Simulation summary

intermetallic SrMg2In2 [I4/mmm, No. 139]
functional: HSE06
DOS near E_F (about ±0.2 eV): 0.395 states/eV per atom

vanadium sulfide VS [P-6m2, No. 187], lattice parameters set to TiS values
functional: TM
DOS near E_F (about ±0.2 eV): 0.933 states/eV per atom
mean Fermi velocity ⟨v_F⟩: 2.983 10⁵ m/s

intermetallic Co3Ag2Sn [C2/m, No. 12]
functional: rev-vdW-DF2
DOS near E_F (about ±0.2 eV): 0.896 states/eV per atom
spin polarization near the Fermi level: -61.00 %
largest local magnetic moment (spin contribution): 1.745 Bohr magnetons

KAgAsCl6 [C2, No. 5]
functional: MS1
remark: doubtful: the average over energy may be far from the value at the Fermi level itself, and can even change the other way
DOS near E_F (about ±0.2 eV): 0.582 states/eV per atom

intermetallic Mo3Ru2Ni [P-6m2, No. 187]
functional: PBEsol
DOS near E_F (about ±0.2 eV): 0.852 states/eV per atom
G_VRH: 110.5 GPa
E_VRH: 293.4 GPa
c11: 421.7 GPa
c12: 242.6 GPa
c13: 178.8 GPa

yttrium cobalt phosphide YCoP2 [I-4m2, No. 119]
functional: r2SCAN
DOS near E_F (about ±0.2 eV): 0.678 states/eV per atom
mean Fermi velocity ⟨v_F⟩: 3.465 10⁵ m/s

intermetallic CuSn2 [C2/m, No. 12], lattice parameters set to AgSn2 values
functional: LDA
DOS near E_F (about ±0.2 eV): 0.405 states/eV per atom

intermetallic Sn2CuIn [P4/mmm, No. 123], lattice parameters set to Ag2CuIn values
functional: PBEsol
DOS near E_F (about ±0.2 eV): 0.373 states/eV per atom
direction-averaged ω_p: 11.07 eV
in-plane Drude plasma frequency: 11.24 eV
Drude ħω_p (c-axis component): 10.72 eV
direction-averaged ρλ: 6.127 10⁻¹⁶ Ω m²
basal-plane resistivity scaling figure of merit (ρ_0λ): 5.984 10⁻¹⁶ Ω m²

intermetallic Nb5Mo [Cmmm, No. 65]
functional: r2SCAN
DOS near E_F (about ±0.2 eV): 1.220 states/eV per atom

lanthanum cobalt nickel phosphide LaCoNiP2 [I-4m2, No. 119], biaxial ε_∥ = -1%, (001) plane
functional: HSE12
remark: doubtful: it relaxed to a cell whose proportions differ from the given one's by over 8%
DOS near E_F (about ±0.2 eV): 0.285 states/eV per atom
spin polarization near the Fermi level: 1.75 %
largest local magnetic moment (spin contribution): 1.841 Bohr magnetons
energy difference ΔE with respect to the unstrained lattice: 1.891 meV/atom
average in-plane stress (tensile positive): -1.873 GPa

intermetallic AgInAu2 [Pmm2, No. 25]
functional: PBEsol
DOS near E_F (about ±0.2 eV): 0.332 states/eV per atom
mean Fermi velocity ⟨v_F⟩: 9.996 10⁵ m/s

Sc3Zn2Ga [P-3m1], +1.6% biaxial strain in the (0001) plane, other dimensions held
functional: v2-sregTM
DOS near E_F (about ±0.2 eV): 0.755 states/eV per atom

calcium cobalt copper oxide CaCoCu2O4 [P4/mmm, No. 123]
functional: PBEsol+SOC
DOS near E_F (about ±0.2 eV): 0.712 states/eV per atom
largest local magnetic moment (spin contribution): 1.249 Bohr magnetons
largest magnitude of the atomic orbital moment μ_L: 0.122 Bohr magnetons

intermetallic Mn3Sn [Pm-3m, No. 221]
functional: HSE06
remark: not the ground state
DOS near E_F (about ±0.2 eV): 0.560 states/eV per atom
spin polarization near the Fermi level: -51.89 %
largest local magnetic moment (spin contribution): 4.429 Bohr magnetons
measured: Mn3Sn (P63/mmc): ordered moment = 3 μB (for Mn, by neutron diffraction)

Zr3CdC [Pm-3m], on the lattice of Zr3InC
functional: HSE06
DOS near E_F (about ±0.2 eV): 0.415 states/eV per atom

B1 TaC
functional: r2SCAN
DOS near E_F (about ±0.2 eV): 0.299 states/eV per atom
mean Fermi velocity ⟨v_F⟩: 9.989 10⁵ m/s

Heusler TaRu2Al [Fm-3m]
functional: PBEsol
DOS near E_F (about ±0.2 eV): 0.036 states/eV per atom
G_VRH: 141.9 GPa
E_VRH: 360.6 GPa
c11: 461.6 GPa
c12: 162.7 GPa
c44: 137.0 GPa

Nb4B2SnGe [P-6m2]
functional: PBEsol
DOS near E_F (about ±0.2 eV): 0.518 states/eV per atom

BaMgZnGa2 [I-4m2], +2% uniaxial strain along [110]
functional: PBEsol+D3(BJ)
DOS near E_F (about ±0.2 eV): 0.452 states/eV per atom
energy difference ΔE with respect to the unstrained lattice: 1.973 meV/atom
uniaxial stress (tension positive): 1.404 GPa

zinc silicide Zn3Si5 [R-3m, No. 166]
functional: PBEsol
DOS near E_F (about ±0.2 eV): 0.347 states/eV per atom
c11: 97.29 GPa
c12: 68.05 GPa
c13: 81.59 GPa
c33: 163.4 GPa
c44: 46.88 GPa

intermetallic Pd3Zn [Pm-3m, No. 221], biaxial ε_∥ = +1.5%, (001) plane
functional: HSE06
DOS near E_F (about ±0.2 eV): 0.726 states/eV per atom
mean Fermi velocity ⟨v_F⟩: 4.520 10⁵ m/s
energy difference ΔE with respect to the unstrained lattice: -1.109 meV/atom
average in-plane stress (tensile positive): -0.400 GPa

tetragonal MoGe2, -3.6% [100] uniaxial strain
functional: HSE06
DOS near E_F (about ±0.2 eV): 0.099 states/eV per atom
energy difference ΔE with respect to the unstrained lattice: 20.80 meV/atom
uniaxial stress (tension positive): -12.57 GPa

ScVB4 [Immm]
functional: HSE06
DOS near E_F (about ±0.2 eV): 0.137 states/eV per atom

intermetallic Y2Pt2Cu [Immm, No. 71]
functional: r2SCAN
remark: doubtful: the average over energy may be far from the value at the Fermi level itself, and can even change the other way
DOS near E_F (about ±0.2 eV): 0.507 states/eV per atom

HfTi3CN3 [Pm-3m, No. 221]
functional: r2SCAN
DOS near E_F (about ±0.2 eV): 0.345 states/eV per atom

gold silicide AuSi [Pnma, No. 62]
functional: PBEsol
DOS near E_F (about ±0.2 eV): 0.428 states/eV per atom

calcium gold silicide CaAuSi [Pmma, No. 51]
functional: LDA
remark: doubtful
DOS near E_F (about ±0.2 eV): 0.310 states/eV per atom

Zr2Ru [I4/mmm]
functional: vdW-DF3-opt1
DOS near E_F (about ±0.2 eV): 0.929 states/eV per atom
mean Fermi velocity ⟨v_F⟩: 3.474 10⁵ m/s

intermetallic Zr2MoPd [P4/mmm, No. 123]
functional: MS-PBEl
DOS near E_F (about ±0.2 eV): 0.645 states/eV per atom
mean Fermi velocity ⟨v_F⟩: 3.884 10⁵ m/s

intermetallic Mg2Y2LuIn [P-3m1, No. 164], biaxial ε_∥ = +0.75%, (0001) plane
functional: HSE06
DOS near E_F (about ±0.2 eV): 0.567 states/eV per atom
energy difference ΔE with respect to the unstrained lattice: 1.309 meV/atom
average in-plane stress (tensile positive): 1.017 GPa

CoSn4 [Ccce]
functional: LDA
DOS near E_F (about ±0.2 eV): 0.412 states/eV per atom

intermetallic ZrCu2Al [P63/mmc, No. 194]
functional: PBEsol
DOS near E_F (about ±0.2 eV): 0.375 states/eV per atom
G_VRH: 75.45 GPa
E_VRH: 192.0 GPa
c11: 244.4 GPa
c12: 93.44 GPa
c13: 85.77 GPa